Computed values

When yttrium dialuminide in P6/mmm (-1% biaxial strain in the (0001) plane) is calculated with DFT-r2SCAN (remark: doubtful), the energy relative to the unstrained cell is 2.028 meV/atom.
We ran rVV10 on CaMgPCl in R-3m and found that its mean electron mass is 0.45 m_e.
When MgMoN2 in P63/mmc (+2% biaxial strain in the (0001) plane) is calculated with DFT (LDA), the volume is 9.7 Å³/atom. In experiments on unstrained MgMoN2 (P63/mmc), the volume is 9.68 Å³/atom (298 K, diffraction).
When ZnGe in P-1 (on the lattice of AlGe) is calculated with DFT-HSE06, the density of states within about 0.2 eV of the Fermi level is 0.439 states/eV per atom and the mean Fermi velocity is 7.769 10⁵ m/s.
When Co<sub>2</sub>AuCu in P4/mmm is calculated with DFT-HSE06, the net moment is 1.06 μB/atom.
We ran DFT-HSE06 on Mg<sub>2</sub>LaPtGa in I4mm and found that its computed band gap is 0.00 eV.
We ran r²SCAN-L on MoCr<sub>7</sub> in I4/mmm and found that its volume is 11.9 Å³/atom.
When β-tungsten monoboride is calculated with DFT-PBEsol, the bulk modulus is 361 GPa. Experimentally, WB (I41/amd) has a bulk modulus of 381 GPa (powder, radial X-ray diffraction in a diamond anvil cell to 36 GPa).
We ran PET-OMAD-S (machine-learned potential) on TaW<sub>4</sub> in P-1 and found that its volume is 16.0 Å³/atom.
We ran DFT-r2SCAN on ordered Ta<sub>0.25</sub>Nb<sub>0.75</sub>CoGe in P-43m and found that its computed band gap is 1.33 eV.
We ran DFT-PBEsol on RhCuTe<sub>4</sub> in P2/m and found that its volume is 23.7 Å³/atom.
When NiPtAg<sub>2</sub>O<sub>4</sub> in P2/m (+3% uniaxial strain along [010], other dimensions held) is calculated with DFT-PBEsol, the lowest optical phonon at the zone centre (negative if imaginary) is 13.89 cm⁻¹.
When MgPt<sub>5</sub> in Cmmm (+1.5% uniaxial strain along [100], other dimensions held) is calculated with DFT-PBEsol, the density of states within about 0.2 eV of the Fermi level is 0.803 states/eV per atom, the energy relative to the unstrained cell is 3.336 meV/atom and the uniaxial stress, positive in tension is 4.705 GPa.
When HgSnBiP in I212121 is calculated with DFT-r2SCAN, the density is 7.463 g/cm³, the mean distance to the nearest neighbour is 2.655 Å, the lattice constant a is 6.086 Å, the lattice constant b is 6.349 Å, the lattice constant c is 12.88 Å and the mean distance from the P site to its 4 nearest neighbours is 2.584 Å.
When NbW<sub>5</sub>Ta<sub>2</sub> in I4/mmm is calculated with DFT-PBEsol, the lowest optical phonon at the zone centre (negative if imaginary) is 141.1 cm⁻¹, the resistivity from phonons at 300 K (in the basal plane) is 3.756 μΩ cm, the resistivity from phonons at 300 K (along c) is 3.724 μΩ cm, the electron-phonon coupling constant λ is 0.197 and the electrons' mean free path at 300 K is 23.14 nm.
We ran WC on Li2YRhO4 in P2/m (on the lattice of Li2ScRhO4) and found that its computed smallest direct gap is 1.375 eV.
When WPd<sub>3</sub> in Fmmm is calculated with WC, the density of states within about 0.4 eV of the Fermi level is 0.656 states/eV per atom.
We ran DFT (LDA) on ordered CuBS<sub>0.5</sub>Te<sub>1.5</sub> in C2 and found that its mean electron mass is 0.38 m_e.
We ran N12 on Hg2SnPbP4 in I-4 and found that its lowest optical phonon at the zone centre (negative if imaginary) is 38.93 cm⁻¹.
When Zr<sub>3</sub>P<sub>4</sub> in I-43d is calculated with DFT-r2SCAN (remark: without LO-TO splitting), the top optical phonon is 328 cm-1.
When Ge<sub>3</sub>Si<sub>11</sub> in R3m (+0.8% uniaxial strain along [1-100]) is calculated with DFT-HSE06 (remark: without LO-TO splitting), the top optical phonon is 510 cm-1.
When Ba<sub>2</sub>AgAuO<sub>4</sub> in C2/m (+1.12% shear strain between [100] and [001]) is calculated with PBE0+SOC, the lowest optical phonon at the zone centre (negative if imaginary) is 44.91 cm⁻¹.
When Cu<sub>6</sub>TaVS<sub>8</sub> in P-4m2 is calculated with DFT-HSE06, the energy of formation is -0.73 eV/atom.
We ran DFT-r2SCAN on ScGa5N6 in P-4m2 (on the lattice of ScAl5N6) and found that its computed band gap is 2.58 eV.